{"formula": "Sn3SiO8", "sg": "Cmmm", "case": "+3% uniaxial strain along [001]", "xc": "DFT-PBEsol", "calculated minimum direct band gap [eV]": 0.685}
{"formula": "In3SbAs2", "sg": "P3m1", "xc": "PBE0", "remark": "doubtful: differences from other cells or methods may come from unequal k-meshes, smearings or other settings", "calculated minimum direct band gap [eV]": 0.640}
{"formula": "rock-salt PbS", "sg": "Fm-3m", "xc": "DFT (LDA)", "remark": "doubtful: the gap is so narrow that the bands may be crossed or inverted", "calculated minimum direct band gap [eV]": 0.077, "experiment": "smallest direct gap = 0.41 eV (rocksalt, 300 K)"}
{"formula": "Ti2LaKO6", "sg": "I-42m, tetragonal", "xc": "hybrid DFT (HSE06)", "calculated minimum direct band gap [eV]": 3.405}
{"formula": "GaAlBN3", "sg": "P3m1", "xc": "AM05", "calculated minimum direct band gap [eV]": 3.398}
{"formula": "niobia (Nb2O5)", "sg": "P21/m, monoclinic", "case": "under uniaxial strain of -2.4% in the [100] direction", "xc": "DFT (LDA)", "calculated minimum direct band gap [eV]": 2.787, "experiment": "unstrained Nb2O5 (orthorhombic, Pbam): band gap = 3.5 eV"}
{"formula": "AlYLa2O6", "sg": "C2/m, monoclinic", "xc": "DFT-PBEsol", "calculated minimum direct band gap [eV]": 4.138}
{"formula": "Cd2MgSe3", "sg": "P21, monoclinic", "case": "under uniaxial strain of +0.5% in the [010] direction", "xc": "HSE03", "calculated minimum direct band gap [eV]": 1.988}
{"formula": "CsCl-type thallous iodide", "sg": "Pm-3m, cubic", "xc": "r2SCAN+rVV10", "calculated minimum direct band gap [eV]": 2.361, "experiment": "TlI (Cmcm): band gap = 2.79 eV"}
{"formula": "ZrSi2N4", "sg": "R3m, rhombohedral", "case": "+1.2% isotropic strain within the (0001) plane", "xc": "HSE06@PBE", "calculated minimum direct band gap [eV]": 3.340}
{"formula": "SnGe3S2Se2", "sg": "Imm2, orthorhombic", "case": "at a pressure of 0.5 GPa", "xc": "DFT-PBE", "calculated minimum direct band gap [eV]": 0.361}
{"formula": "GaInSSe", "sg": "P-3m1, trigonal", "xc": "HSE06@PBE", "calculated minimum direct band gap [eV]": 1.346}
{"formula": "4H-CdI2", "sg": "P63mc", "xc": "PBEsol+D3", "calculated minimum direct band gap [eV]": 2.320, "experiment": "smallest direct gap = 3.8 eV (at an unstated temperature, by optical reflectivity, on a single crystal)"}
{"formula": "platinum(IV) selenide (PtSe2)", "case": "two-dimensional crystal, +2% in-plane uniaxial strain perpendicular to the shortest lattice vector", "xc": "GFN1-xTB (tight binding)", "calculated minimum direct band gap [eV]": 1.188}
{"formula": "BaSrO2", "sg": "P4/mmm", "xc": "GW (G0W0 from LDA)", "calculated minimum direct band gap [eV]": 4.065}
{"formula": "Ta2LiAgO6", "sg": "Cmmm, orthorhombic", "case": "at a pressure of 6 GPa", "xc": "vdW-DF", "calculated minimum direct band gap [eV]": 1.546}
{"formula": "HfSiC2", "sg": "R3m, rhombohedral", "case": "+2.25% equibiaxial strain in (0001), other strain components zero", "xc": "DFT-PBE", "calculated minimum direct band gap [eV]": 1.340}
{"formula": "Ag2O3", "sg": "Fdd2", "case": "+2.4% uniaxial strain along [001]", "xc": "DFT-PBE", "calculated minimum direct band gap [eV]": 0.604}
{"formula": "tetragonal rutile stannic oxide", "xc": "PBE0", "calculated minimum direct band gap [eV]": 3.414, "experiment": "band gap = 3.7 eV (rutile)"}
{"formula": "MgZnO2", "sg": "P3m1", "xc": "GW (G0W0 from PBE)", "calculated minimum direct band gap [eV]": 3.403, "experiment": "MgZnO2 (alloy, P63mc): band gap = 4.5 eV (film)"}
{"formula": "Al4GeSiS10", "sg": "Pmn21, orthorhombic", "case": "+1.6% equibiaxial strain in (001), other strain components zero", "xc": "HSE06@PBE", "calculated minimum direct band gap [eV]": 2.956}
{"formula": "Ag3PO3", "sg": "R3c, rhombohedral", "case": "lattice fixed to that of Ag3AsO3", "xc": "HSE06@PBE", "calculated minimum direct band gap [eV]": 2.076}
{"formula": "Bi4NO4Br", "sg": "C2/m", "case": "on the lattice of Bi4NO4I", "xc": "DFT-PBEsol", "calculated minimum direct band gap [eV]": 0.511}
{"formula": "WZrO5", "sg": "Pm, monoclinic", "case": "+1% isotropic strain within the (001) plane", "xc": "DFT-PBEsol", "calculated minimum direct band gap [eV]": 0.895}
{"formula": "MoWS2Se2", "sg": "P3m1, trigonal", "case": "+2% equibiaxial strain in (0001), other strain components zero", "xc": "optB88-vdW", "remark": "doubtful: the gap is so narrow that the bands may be crossed or inverted", "calculated minimum direct band gap [eV]": 0.807, "experiment": "MoWS2Se2 (alloy, P63/mmc): optical gap = 1.74 eV (nanostructure, UV-Vis absorbance)"}
{"formula": "1T-TiS2", "sg": "P-3m1", "case": "-1% biaxial strain in the (0001) plane", "xc": "hybrid DFT (HSE06)", "remark": "doubtful: the step to a band edge, which was taken from another method's bands, may not hold here", "calculated minimum direct band gap [eV]": 1.043}
{"formula": "ordered Zr0.5Ti0.5O2", "sg": "P-4m2, tetragonal", "xc": "r2SCAN0", "calculated minimum direct band gap [eV]": 5.025, "experiment": "Zr0.5Ti0.5O2 (alloy, Pbcn): band gap = 3.65 eV (diffuse reflectance at room temperature)"}
{"formula": "GaYN2", "sg": "P3m1", "xc": "PBE0", "calculated minimum direct band gap [eV]": 2.724}
{"formula": "SrBaHf2O6", "sg": "P4/mmm", "xc": "DFT (r2SCAN)", "calculated minimum direct band gap [eV]": 4.559}
{"formula": "A-lanthanum(III) oxide", "case": "-1.6% isotropic strain within the (0001) plane", "xc": "DFT-PBEsol", "calculated minimum direct band gap [eV]": 3.848, "experiment": "La2O3 (C-form, Ia-3): optical gap = 5.6 eV (film, onset of strong absorption, UV absorption edge)"}
{"formula": "Zn2Hg2S3Se", "sg": "P3m1, trigonal", "xc": "r2SCANh", "calculated minimum direct band gap [eV]": 0.702}
{"formula": "Na3Cl2Br", "sg": "P-6m2", "case": "+1.5% biaxial strain in the (0001) plane", "xc": "PBE+D3(BJ)", "calculated minimum direct band gap [eV]": 4.003}